{"compound": "ScAlN₂", "space_group": "#156", "method": "vdW-DF2", "computed largest gap near E_F [eV]": 3.203, "computed E_LUMO − E_HOMO [eV]": 3.203}
{"compound": "CuPt-ordered In₂PAs", "method": "PBE0", "computed largest gap near E_F [eV]": 1.728, "computed E_LUMO − E_HOMO [eV]": 1.728}
{"compound": "HfSnSi₂O₈", "space_group": "#35", "method": "HSE06@PBE", "computed largest gap near E_F [eV]": 4.287, "computed E_LUMO − E_HOMO [eV]": 4.287}
{"compound": "W₃MoS₂Se₆", "space_group": "#156", "method": "vdW-DF-C09", "computed largest gap near E_F [eV]": 0.707, "computed E_LUMO − E_HOMO [eV]": 0.707}
{"compound": "InAlN₂", "space_group": "#122", "system": "lead-for-indium substitution (Pb_In), 1 in 8", "method": "B3LYP", "remark": "doubtful", "computed largest gap near E_F [eV]": 1.461, "total magnetic moment per cell [Bohr magnetons]": 0.500, "largest atomic spin magnetic moment [Bohr magnetons]": 0.084, "expt.": "Al0.5In0.5N (alloy, wurtzite, P63mc): optical gap = 2.56 eV (film, sputtered on sapphire, degenerate n-type 10^20-10^21 cm-3, Burstein-Moss shifted)"}
{"compound": "Ge2Si3", "space_group": "C2/m", "system": "Sb substituting for Ge (next to 4 Ge), 1 in 12", "method": "r2SCAN+rVV10", "computed largest gap near E_F [eV]": 0.557, "computed E_LUMO − E_HOMO [eV]": 0.000}
{"compound": "Ba₂TiSnO₆", "space_group": "#225", "method": "r2SCAN+D3(BJ)-ATM", "computed largest gap near E_F [eV]": 3.443, "computed E_LUMO − E_HOMO [eV]": 3.443}
{"compound": "Mg2GeHfO6", "space_group": "R3", "system": "Bi substituting for Hf, 1 in 4", "method": "r2SCAN+D3(BJ)-ATM", "computed largest gap near E_F [eV]": 2.558, "computed E_LUMO − E_HOMO [eV]": 0.480}
{"compound": "ZnCl₂", "space_group": "#122", "method": "r2SCAN+rVV10", "computed largest gap near E_F [eV]": 4.708, "computed E_LUMO − E_HOMO [eV]": 4.708}
{"compound": "NbS2I2", "system": "sheet", "method": "HSE06@PBE", "computed largest gap near E_F [eV]": 2.372, "computed E_LUMO − E_HOMO [eV]": 2.372}
{"compound": "YCdInO4", "space_group": "R3m", "method": "DFT-LDA", "computed largest gap near E_F [eV]": 1.053, "computed E_LUMO − E_HOMO [eV]": 1.053}
{"compound": "wurtzite AlN", "space_group": "#186", "system": "neutral hydrogen interstitial (Hᵢ), 48-atom cell", "method": "mBJ", "remark": "doubtful", "computed largest gap near E_F [eV]": 2.833, "expt.": "undoped AlN (2H, P63mc): band gap = 6.2 eV (direct)"}
{"compound": "InAl₅Sb₆", "space_group": "#21", "system": "neutral hydrogen interstitial (Hᵢ), 24-atom cell", "method": "TPSS", "computed largest gap near E_F [eV]": 1.005, "computed E_LUMO − E_HOMO [eV]": 0.000}
{"compound": "Ga₂AsSb", "space_group": "#25", "method": "r2SCAN+D3(BJ)", "computed largest gap near E_F [eV]": 0.437, "computed E_LUMO − E_HOMO [eV]": 0.437, "expt.": "GaAs0.5Sb0.5 (alloy, F-43m): band gap = 0.81 eV"}
{"compound": "MoSSe", "space_group": "#187", "system": "bismuth-for-molybdenum substitution (Bi_Mo) (next to 6 S), 1 in 8", "method": "rev-vdW-DF2", "computed largest gap near E_F [eV]": 0.343, "computed E_LUMO − E_HOMO [eV]": 0.000, "expt.": "MoSSe (P3m1): band gap = 1.96 eV (film, 1 layer, 13 K, scanning tunnelling spectroscopy)"}
{"compound": "Cd₆SSe₃Te₂", "space_group": "#156", "system": "bromine-for-tellurium substitution (Br_Te) (site 2 of 2), 1 in 6", "method": "LAK", "computed largest gap near E_F [eV]": 0.594, "computed E_LUMO − E_HOMO [eV]": 0.000}
{"compound": "chalcopyrite MgSiP₂", "space_group": "#122", "system": "neutral magnesium-site vacancy (V_Mg), 32-atom cell", "method": "GGA-PBE", "remark": "doubtful: the moment doesn't fit the electron count, so bands are partly filled on this k-mesh", "computed largest gap near E_F [eV]": 1.058, "computed E_LUMO − E_HOMO [eV]": 0.000, "expt.": "undoped MgSiP2 (chalcopyrite, I-42d): band gap = 2.03 eV (298 K, pseudodirect, E perpendicular to c, photoconductivity)"}
{"compound": "WMoS₄", "space_group": "#187", "system": "chlorine-for-sulfur substitution (Cl_S) (next to 3 Mo), 6.25% Cl", "method": "r²SCAN", "computed largest gap near E_F [eV]": 0.620, "computed E_LUMO − E_HOMO [eV]": 0.000, "expt.": "undoped WMoS4 (alloy, P63/mmc): band gap = 1.4 eV (photoluminescence at ambient conditions)"}
{"compound": "BP", "system": "neutral boron-on-phosphorus antisite (B_P) in a sheet, 32-atom cell", "method": "GFN1-xTB (tight binding)", "computed largest gap near E_F [eV]": 0.704, "computed E_LUMO − E_HOMO [eV]": 0.017}
{"compound": "Al₄P₃As", "space_group": "#38", "system": "neutral phosphorus-site vacancy (V_P) (site 2 of 2), under -1.2% of biaxial strain in the (001) plane, 32-atom cell", "method": "DFT-LDA", "remark": "doubtful: the moment doesn't fit the electron count, so bands are partly filled on this k-mesh", "computed largest gap near E_F [eV]": 0.580, "computed E_LUMO − E_HOMO [eV]": 0.000}
{"compound": "CdI2-type MgBr₂", "space_group": "#164", "system": "sulfur-for-bromine substitution (S_Br), under -0.5% of biaxial strain in the (0001) plane, 1 in 18", "method": "HSE", "computed largest gap near E_F [eV]": 3.562, "computed E_LUMO − E_HOMO [eV]": 1.961, "total magnetic moment per cell [Bohr magnetons]": 1, "largest atomic spin magnetic moment [Bohr magnetons]": 0.495, "expt.": "undoped MgBr2 (P-3m1): band gap = 8.2 eV"}
{"compound": "ZrO2", "space_group": "P42/nmc", "system": "Ta substituting for Zr, 12.5% Ta", "method": "HSE", "computed largest gap near E_F [eV]": 4.268, "computed E_LUMO − E_HOMO [eV]": 0.891, "total magnetic moment per cell [Bohr magnetons]": 0.998, "largest atomic spin magnetic moment [Bohr magnetons]": 0.728, "expt.": "undoped ZrO2 (tetragonal, P42/nmc): band gap = 5.8 eV"}
{"compound": "Hf₃TiSe₈", "system": "chlorine-for-selenium substitution (Cl_Se) (site 1 of 4) in a sheet, 1 in 24", "method": "GGA-PBEsol", "computed largest gap near E_F [eV]": 0.226, "computed E_LUMO − E_HOMO [eV]": 0.000}
{"compound": "Cd₂HgS₃", "space_group": "#44", "system": "aluminum-for-cadmium substitution (Al_Cd), under -0.75% of biaxial strain in the (001) plane, 1 in 10", "method": "GGA-PBEsol", "computed largest gap near E_F [eV]": 0.520, "computed E_LUMO − E_HOMO [eV]": 0.000}